Calculated properties

Calculations on a neutral missing manganese atom (VMn) in rhodochrosite (MnCO3) (R-3c, no. 167) (40-atom cell) with WC yield a theoretical largest Eg near the Fermi energy of 1.215 eV and a theoretical gap between the highest occupied and lowest unoccupied levels of 0.000 eV.
Calculations on a neutral missing indium atom (VIn) (8-fold site) in intermetallic Y3ScIn4 (P4/mmm, no. 123) (32-atom cell) with rMS-RPBEl yield a density of electronic states g(E) within roughly 0.4 eV on either side of the Fermi level of 0.664 states/eV per atom.
With HSE06+D3(BJ), we obtain for a chlorine dopant on a tellurium site (ClTe) (site 5 of 5) in lanthanum telluride La2Te5 (P21/m, no. 11) (1 in 20) a density of electronic states g(E) within roughly 0.4 eV on either side of the Fermi level of 0.201 states/eV per atom.
Calculations on a neutral missing lanthanum atom (VLa) (next to 2 Po and 4 Te) in La4PoTe3 (Pm-3m, no. 221) (32-atom cell) with PBEsol yield a density of electronic states g(E) within roughly 0.4 eV on either side of the Fermi level of 0.637 states/eV per atom.
In experiments on undoped AgAlTe2 (chalcopyrite, I-42d), the band gap is 2.27 eV (direct). Calculations on a vanadium dopant on a silver site in silver aluminum telluride AgAlTe2 (I-42d, no. 122) (1 in 8) with r2SCAN (remark: doubtful) yield a theoretical largest Eg near the Fermi energy of 0.477 eV.
With vdW-DF-C09, we obtain for the (101) surface of Hf5SnSb2 (I4/mcm) (7.5 Å film) a workfunction of 3.67 eV.
Calculations on the (110) surface of CaIr2Sn2 (P4/nmm) (4.4 Å film) with r2SCAN yield a surface energy per unit area of 0.92 J/m^2.
With AK13, we obtain for ordered Zn0.2Cd0.8S (I-4, no. 82) a hole conductivity effective mass (directional harmonic mean) of 0.547 mₑ and a median optical excitation energy of 7.201 eV.
With OFR2, we obtain for a neutral missing gold atom (VAu) in Ta4AuC2P (P-6m2, no. 187) (32-atom cell, from the pure elements) (remark: doubtful: it includes the strain energy of another functional's geometry) a defect formation energy of 2.44 eV.
With r2SCAN, we obtain for a neutral missing cobalt atom (VCo) (site 7 of 13) in intermetallic Co13Pd (Cm, no. 8) (42-atom cell) a density of electronic states g(E) within roughly 0.4 eV on either side of the Fermi level of 0.847 states/eV per atom, an electron spin polarization in an energy window around EF of -69.26 %, a total spin magnetic moment of the cell of 69.83 Bohr magnetons and a maximum atom-resolved spin moment of 2.022 Bohr magnetons.
Calculations on SiGeS2 (C2) with HSE06+D3 yield an alloy formation enthalpy from the Imma parent compounds SiS and GeS of 11.12 meV per atom.
Calculations on the (110) intermetallic HfVAu4 surface (P4/mmm, no. 123) (9.8 Å film) with r2SCAN yield a net magnetization of 0.37 μB/atom.
Calculations on trigonal LuH3 with PBEsol yield a theoretical gap between the highest occupied and lowest unoccupied levels of 0.000 eV.
With LDA, we obtain for a neutral Y-on-Sc antisite (site 2 of 4) in YSc4AlN6 (Cm) (24-atom cell, from the pure elements) (remark: doubtful: it includes the strain energy of another functional's geometry) a defect formation energy of 0.76 eV.
With PBEsol, we obtain for Sr2NbSbO7 (Cm) (remark: doubtful) a hole conductivity effective mass (directional harmonic mean) of 1.573 mₑ.
With LDA+U, we obtain for Al2V2O7 (C2/c) a net magnetization of 0.18 μB/atom.
Calculations on Pb3Sn3SeTe5 (P2/m, no. 10) with PBEsol yield a lowest zone-center optical phonon frequency (negative if imaginary) of -43.09 cm-1.
Calculations on the (100) surface of PtSnS (Pca21) (9.2 Å film) with HSE12 (remark: doubtful: the k-points may have missed a band edge, or a crossing of bands) yield a theoretical bandgap of 0.71 eV.
Calculations on an arsenic dopant on a phosphorus site (AsP) in YFe2GeP (I4mm, no. 107) (1 in 5) with LDA (remark: doubtful: it includes the strain energy of another functional's geometry) yield a substitutional energy of 1.15 eV.
Calculations on a nickel dopant on a copper site (NiCu) in calcium scandium copper selenide CaScCuSe3 (Cmcm, no. 63) (1 in 6) with HSE06 (remark: doubtful: the cell isn't fully relaxed) yield a theoretical largest Eg near the Fermi energy of 1.429 eV, a theoretical gap between the highest occupied and lowest unoccupied levels of 1.429 eV, a total spin magnetic moment of the cell of 1 Bohr magnetons and a maximum atom-resolved spin moment of 0.937 Bohr magnetons.
With HISS, we obtain for the (110) surface of IrCoGa2 (P4/mmm) (8.3 Å film) a density of electronic states g(E) within roughly 0.2 eV on either side of the Fermi level of 0.201 states/eV per atom, an electron spin polarization in an energy window around EF of 17.08 % and a maximum atom-resolved spin moment of 1.861 Bohr magnetons.
With HSE06, we obtain for intermetallic BaPdIn (C2/m, no. 12) a theoretical bandgap of 0.00 eV.
With rVV10, we obtain for an atomically thin sheet of HfPtSe3Te (Cm, no. 8) (2 layers) an energy of cleavage of 0.41 J/m^2.
Calculations on a neutral Sc-on-Bi antisite (site 2 of 2) in NaScBi2O6 (R3) (30-atom cell) with HSE06 yield a theoretical largest Eg near the Fermi energy of 2.183 eV and a theoretical gap between the highest occupied and lowest unoccupied levels of 2.183 eV.
With PBEsol, we obtain for a neutral missing tungsten atom (VW) (next to 4 Mo and 4 W) in intermetallic W3Mo4 (I4/mmm, no. 139) (35-atom cell) a density of electronic states g(E) within roughly 0.4 eV on either side of the Fermi level of 0.576 states/eV per atom.
With r2SCAN+rVV10, we obtain for a neutral missing titanium atom (VTi) in Ti2CSb (R-3m, no. 166) (28-atom cell, from the pure elements) a defect formation energy of 3.06 eV.
Calculations on the (110) intermetallic VWFe2 surface (P4/mmm, no. 123) (7.8 Å film) with r2SCAN (remark: doubtful: it includes the strain energy of another functional's geometry) yield a surface energy per unit area of 3.22 J/m^2.
Calculations on intermetallic HfTa2Al2 (P4/mbm, no. 127) with HSE06 yield a density of electronic states g(E) within roughly 0.2 eV on either side of the Fermi level of 0.378 states/eV per atom.
As measured, MgMoO4 (C2/m) has an optical gap of 4.97 eV (the energy at which the edge's Urbach tails converge, from 100 to 500 K, by optical absorption, on a single crystal). With r2SCAN+rVV10, we obtain for the (110) wolframite-type MgMoO4 surface (10.9 Å film) a theoretical minimum vertical band gap of 3.182 eV.
Calculations on monoclinic FeAsO4 (P21/c) with r2SCAN (remark: not the ground state) yield a net magnetization of 0.83 μB/atom.
With LDA, we obtain for an atomically thin sheet of aluminum chloride AlCl3 a VBM depth below vacuum of 8.09 eV.
Calculations on Sn substituting for Ga (site 1 of 2) in In5Ga2As7 (Cm) (1 in 6) with r2SCAN+D3(BJ)-ATM (remark: doubtful: it includes the strain energy of another functional's geometry) yield a substitutional energy of 0.78 eV.